First-principles data

Task: estimate the r²SCAN result for Ti3Pt (Pm-3n).
Answer: a-axis length 5.026 Å, mass density 8.862 g/cm^3, mean NN distance 2.587 Å and average distance between Pt and its 12 nearest neighbours 2.809 Å
When it is measured, a = 5.032 Å (A15).

Task: estimate the r²SCAN result for VW3 (Immm).
Answer: a-axis length 3.130 Å, unit-cell parameter b 4.425 Å, unit-cell parameter c 8.820 Å, mass density 16.38 g/cm^3, mean NN distance 2.700 Å and average distance between V and its 8 nearest neighbours 2.703 Å

Q: What does r²SCAN give for TiNiSi-type CoMnGe?
A: The a-axis length is 5.905 Å, the unit-cell parameter b is 3.822 Å, the unit-cell parameter c is 6.902 Å, the mass density is 7.952 g/cm^3, the mean NN distance is 2.402 Å and the average distance between Mn and its 13 nearest neighbours is 2.758 Å.
Measurements on it find a = 5.966, b = 3.822, c = 7.059 Å (295 K, X-ray powder diffraction, on the paper's own axes).

Q: What does GGA-PBEsol give for Pd2Zr2La (I4/mmm)?
A: The a-axis length is 4.648 Å, the unit-cell parameter c is 10.56 Å, the mass density is 7.772 g/cm^3, the mean NN distance is 2.826 Å and the average distance between La and its 18 nearest neighbours is 3.578 Å.

Task: estimate the GGA-PBEsol result for PtCoFe2 (P-6m2).
Answer: a-axis length 2.639 Å, unit-cell parameter c 8.188 Å, mass density 12.30 g/cm^3, mean NN distance 2.497 Å and average distance between Co and its 12 nearest neighbours 2.544 Å

Task: estimate the r²SCAN result for ScNbN2 (P63/mmc).
Answer: a-axis length 3.072 Å, unit-cell parameter c 10.61 Å, mass density 6.353 g/cm^3, mean NN distance 2.211 Å and average distance between N and its 6 nearest neighbours 2.215 Å
Measurements on it find a = 3.063, c = 10.57 Å (ScMN2-type (inverse MAX phase), powder X-ray diffraction).

Task: estimate the r²SCAN result for lithium niobate-type zinc metagermanate.
Answer: a-axis length 5.026 Å, unit-cell parameter c 13.07 Å, mass density 6.483 g/cm^3, mean NN distance 1.897 Å and average distance between Ge and its 6 nearest neighbours 1.914 Å

Q: What does r²SCAN give for Hf4PdCu (Cmmm)?
A: The a-axis length is 4.485 Å, the unit-cell parameter b is 11.26 Å, the unit-cell parameter c is 4.480 Å, the mass density is 12.97 g/cm^3, the mean NN distance is 2.860 Å and the average distance between Hf and its 12 nearest neighbours is 3.028 Å.